First-principles data

Zr₄AsN₂S (#187) / MACE-MPA-0 (machine-learned potential) / V/N 15.7 Å³/atom
Ti7MnGe4 (C2/m) / DFT (LDA) (remark: doubtful: it includes the strain energy of another functional's geometry) / mixing enthalpy with respect to I4/mmm Mn₂Ge and I4/mmm Ti₂Ge -66.26 meV atom⁻¹
Y₄SeO₃F₄ (#107) / DFT-PBEsol / formation energy from the elements -3.38 eV atom⁻¹
HgAlSe (P-6m2) / DFT-r2SCAN (remark: doubtful) / theoretical E_gap 0.16 eV
GaLi₃ (#225) / DFT (LDA) / V/N 14.9 Å³/atom
BiZnI (#63), +1.6% uniaxial strain parallel to [001] / r2SCAN+D3(BJ)-ATM / V/N 36.2 Å³/atom
AgLuO (#129) / DFT-HSE06 / density of states within about 0.2 eV of the Fermi energy 0.143 states/eV per atom
CsGeF₃ (#161) / DFT-r2SCAN / ε_s 6.0
Zn₂LaBaSi₂ (#164) / HSE03 / minimum optical phonon frequency ω_min at the Γ point (imaginary modes negative) 72.57 cm-1
NbCu2 (Immm) / DFT-PBEsol (remark: without LO-TO splitting) / highest optical phonon frequency at Γ 231 cm-1
PtCd2 (Cmcm) / DFT-r2SCAN / λ_e-ph 0.344 / electronic mean free path at T = 300 K 13.59 nm
In₄GeBi₂S (#121) / SCAN+rVV10 / theoretical E_gap 0.00 eV
CsHS (#107) / PET-MAD-S 1.6 (machine-learned potential) / V/N 32.6 Å³/atom
Zn₆CdSe₇ (#160) / r2SCAN+D4 / theoretical E_gap 1.43 eV
SnAlO₃ (#162) / DFT-HSE06 (remark: doubtful: it includes the strain energy of another functional's geometry) / formation energy from the elements -2.28 eV atom⁻¹
zinc-blende BeSe (#216), (110)-plane biaxial strain: -1.6% / DFT-PBEsol / V/N 16.5 Å³/atom
Fe2Co (P-3m1), +3% biaxial strain in the (0001) plane / WC / density of states within about 0.2 eV of the Fermi energy 0.454 states/eV per atom / spin polarization P close to the Fermi level -23.79 % / maximum atom-resolved spin moment 2.750 μB
ZnNa₂KH₅ (#71) / r2SCAN+D3(BJ)-ATM / ε_s 12.6
Pb₄SSeTe₂ (#166) / r2SCAN+rVV10 / V/N 30.7 Å³/atom
In₃As₂ (#164) / RPA@r2SCAN / formation energy from the elements -0.04 eV atom⁻¹
Ti2Bi (I4/mmm), +1% biaxial strain in the (100) plane / PET-OMat-S (machine-learned potential) / V/N 20.8 Å³/atom
Ga₅HfZr₂ (#107) / DFT-r2SCAN / theoretical E_gap 0.00 eV
SnYRbBr₆ (#149) / DFT-PBEsol / direction-averaged optical dielectric constant 3.459 / zero-frequency electronic refractive index (directional average) 1.860 / double refraction (n_e − n_o) -0.212
IrCsRb₂O₆ (#225) / vdW-DF-cx / theoretical E_gap 0.44 eV
P (#38), (001)-plane biaxial strain: +1% / HSE06+D3(BJ) / theoretical lowest direct band-gap energy E_dir 1.858 eV; vs experimental value: unstrained P (black phosphorus (orthorhombic), Cmce): band gap = 0.33 eV (4.4 K, scanning tunneling spectroscopy)
In3PBi2 (P3m1) / DFT-r2SCAN (remark: without LO-TO splitting) / highest optical phonon frequency at Γ 283 cm-1
GaAlTa₈Ge₂ (#89) / DFT-PBEsol / bulk elastic modulus 207 GPa
AgNiIrBa (#160) / DFT-r2SCAN / ρ_ph(300 K) in the ab plane 16.75 μΩ-cm / ρ_c (phonon-limited, 300 K) 32.17 μΩ-cm / λ_e-ph 0.145 / electronic mean free path at T = 300 K 20.26 nm
Al₃PN₂ (#156) / DFT-PBEsol / minimum optical phonon frequency ω_min at the Γ point (imaginary modes negative) 114.1 cm-1
Ga₃AuLa (#107) / vdW-DF2 / density of states within about 0.2 eV of the Fermi energy 0.502 states/eV per atom
TiSi₅C₆ (#156) / PBEsol+SOC / hole eff. mass (directional harmonic avg.) 0.783 m_0
CrNb₅ (#65) / PET-OMat-S (machine-learned potential) / formation energy from the elements 0.07 eV atom⁻¹